Calculated properties

Ge4SSeTe2, sheet, biaxial in-plane strain ε = +2% by HSE06@PBE -> calculated smallest valence-to-conduction band gap at the same k-point 1.031 eV
PbMg3S4 in R3m, pressurized to 1 GPa by PBE -> a-axis length 4.057 Å, cell length c 42.52 Å, theoretical density 3.356 g/cm^3, average nearest-neighbour interatomic distance 2.498 Å, shortest Pb–neighbor distance in the first coordination shell 2.761 Å, largest Pb–ligand distance in the first coordination shell 3.041 Å
Mn2Fe4CdGe in R-3m by LDA (remark: doubtful) -> density of states within about 0.2 eV of the Fermi energy 0.846 states/eV per atom, DOS spin polarization near E_F 68.67 %, maximum spin magnetic moment on a single atom 2.550 μ_B
rock-salt TmAs in Fm-3m by MACE-MPA-0 (machine-learned potential) -> average volume per atom 23.8 A^3/atom; vs experimental value: volume 23.28 Å³/atom (diffraction)
CaPbTi2O6 in I4mm by PBE -> directional harmonic mean hole mass ⟨1/m_h*⟩⁻¹ 0.809 mₑ
In2SeS in R3m by GW (G0W0 from PBE) -> calculated smallest valence-to-conduction band gap at the same k-point 1.171 eV
zinc-blende SiGe in F-43m, +2.4% biaxial strain in the (110) plane by GFN1-xTB (tight binding) -> lowest zone-center optical phonon frequency (negative if imaginary) 299.6 1/cm
Ca3Cu2O4Cl2 in I4/mmm by SevenNet-l3i5 (machine-learned potential) (remark: doubtful: it includes the strain energy of another functional's geometry) -> E_f -1.96 eV per atom
Mn in Fmmm, at 5 GPa by MEAM (force field) (remark: doubtful) -> average volume per atom 12.1 A^3/atom; vs experimental value: Mn (I-43m) at ambient pressure: volume 12.20 Å³/atom (diffraction)
Al4PAs2Sb in P3m1, on the lattice of Ga4PAs2Sb by PBEsol -> elastic Debye temperature θ_D 364.7 K
RuNiGe4 in R-3m by r²SCAN -> density of states within about 0.2 eV of the Fermi energy 0.428 states/eV per atom
GeSc2SeTe3 in Imm2 by HSE06 -> calculated electronic band gap 0.97 eV
NaLiGe4O6 in P-3m1 by r²SCAN (remark: doubtful) -> density of states within about 0.4 eV of the Fermi energy 0.314 states/eV per atom
FeNiB in Fmmm, -1.5% uniaxial strain along [001] by LDA (VWN) -> density of states within about 0.2 eV of the Fermi energy 0.981 states/eV per atom, DOS spin polarization near E_F -19.41 %, maximum spin magnetic moment on a single atom 1.198 μ_B
Cu2SSe in R3m by MACE-MPA-0 (machine-learned potential) (remark: without LO-TO splitting) -> top zone-centre optical mode 282 1/cm
Ba2SrTi3O9 in P4mm by PBE -> average volume per atom 13.0 A^3/atom
PbSnO2 in Cmc21 by rVV10 -> directional harmonic mean hole mass ⟨1/m_h*⟩⁻¹ 1.583 mₑ
Ga3Al3N5As in Cm, (010) biaxial strain, ε = +1% by PBE -> largest Ga–ligand distance in the first coordination shell 2.071 Å, ε_zz (z normal to the (010) plane) -0.862 %
WPtS4 in P2/m, pressurized to 0.5 GPa by r2SCAN+rVV10 -> density of states within about 0.2 eV of the Fermi energy 0.427 states/eV per atom
CoHg5O6 in P3m1 by PBEsol -> net magnetization 0.27 μB per atom
wurtzite GaAs by Tersoff (force field) -> K_0 74 GPa; vs experimental value: GaAs (zincblende, F-43m): bulk modulus 75.5 GPa (300 K)
NaV2Cr3O8 in Cm by r²SCAN -> net magnetization 0.21 μB per atom
Cu2AuIn in F-43m, pressurized to 16 GPa by PBEsol+D3(BJ) -> density of states within about 0.2 eV of the Fermi energy 0.241 states/eV per atom, average electron speed at the Fermi level 13.40 10⁵ m/s
PbGe2SnTe5 in P3m1, (0001) biaxial strain, ε = +2% by LDA (remark: doubtful) -> density of states within about 0.2 eV of the Fermi energy 0.494 states/eV per atom